Mo12CrSi23 in #1, (120) facet | r2SCAN | specific surface energy 2.06 J/m2
Nd3NS3 in #62 | r²SCAN+rVV10 (remark: 4f moments left out) | total magnetic moment per atom 0.00 Bohr magnetons per atom
CuIn3Sb2Te2 in #115, neutral Te vacancy defect, Te-rich chemical potentials | r²SCAN+rVV10 | E_f 2.46 eV
LaPtIn in #189, (11-21) facet | the study of adsorption in BEEF-vdW (on RPBE's structures) | BEEF-vdW ensemble spread in ΔE_ads(OOH) 0.33 eV
Cu2MgSiSe4 in Pmn21, (010) surface | r²SCAN+rVV10 | ionisation energy 5.14 eV
hcp lanthanum in #194, (20-21) facet | r2SCAN | workfunction 2.90 eV [expt.: La (α, hexagonal, P63/mmc): work function 3.5 eV]
As2TeSe2 in C2/m | r²SCAN+rVV10 | formation energy E_f of the most favorable swap defect between two different elements 0.69 eV
Ag6SnO4(SO4) in I41/amd | r2SCAN | volume 14.6 Å³ per atom
calcium metasilicate in #74 | HSE06 | calculated Eg (direct) 6.04 eV | density ρ 4.25 g cm⁻³ | energy above the convex hull of competing phases 225 meV per atom [expt.: CaSiO3 (wollastonite, triclinic C-1 cell, P-1): density 2.937 g/cm³ (X-ray density)]
In8Se in #139, (211) facet | r2SCAN | specific surface energy 0.21 J/m2
Ta4W in #87 | PBEsol | shear modulus 76 GPa | elastic modulus (E) 205 GPa [expt.: Ta0.8W0.2 (alloy, Im-3m): Young's modulus 269 GPa (polycrystal, powder metallurgy, read from smoothed curve)]
ScCu4Ag in #216, (100) facet | r2SCAN | workfunction 4.34 eV
Ta2SiC in #194 | r2SCAN | volume 13.7 Å³ per atom
Cs12CrIr3F28 in Immm | r2SCAN (remark: the magnetic order is undecided) | total magnetic moment per atom 0.02 Bohr magnetons per atom
IrTe2 in P-3m1 | vdW-DF-cx | calculated bandgap energy 0.00 eV [expt.: IrTe2 (C2/m): band gap 0 eV (a metal, no gap)]
Ca4Al2N in Cmmm, (100) surface | r2SCAN (remark: on (100), next to Ca and N) | r2SCAN energy of H2 fragments coadsorbed on neighboring sites -0.97 eV
cubic gallium(III) nitride | r2SCAN | E_form -0.62 eV per atom [expt.: GaN (P63mc): formation enthalpy -37.7 kcal/mol (standard heat of formation extracted from N2 equilibrium pressure curve, equilibrium N2 pressure)]
Bi7Ga16MoS32 in I4 | HSE06 | calculated bandgap energy 2.51 eV
Na2AgAl3(P2S6)3 in C2 | r²SCAN+rVV10 | total magnetic moment per atom 0.00 Bohr magnetons per atom
B20 CoSi in P213, (100) surface | RPBE | H adsorption energy (RPBE) -0.063 eV | adsorption energy of CO calculated with the RPBE functional -1.72 eV | ΔE(*H) − ΔE(*CO) (GGA-RPBE) 1.66 eV
LiRu3Al4 in #229 | r2SCAN | E_form -0.67 eV per atom
Zr4RuTe4 in I4/m | r2SCAN (remark: the magnetic order is undecided) | total magnetic moment per atom 0.00 Bohr magnetons per atom
perovskite samarium scandate | HSE06 (remark: 4f levels left out) | calculated Eg (direct) 6.23 eV | calculated band-gap energy (incl. SOC) 6.22 eV [expt.: SmScO3 (Pnma): band gap 5.55 eV (film, ellipsometry)]
ZrTe2S in #11 | rev-vdW-DF2 | total magnetic moment per atom 0.00 Bohr magnetons per atom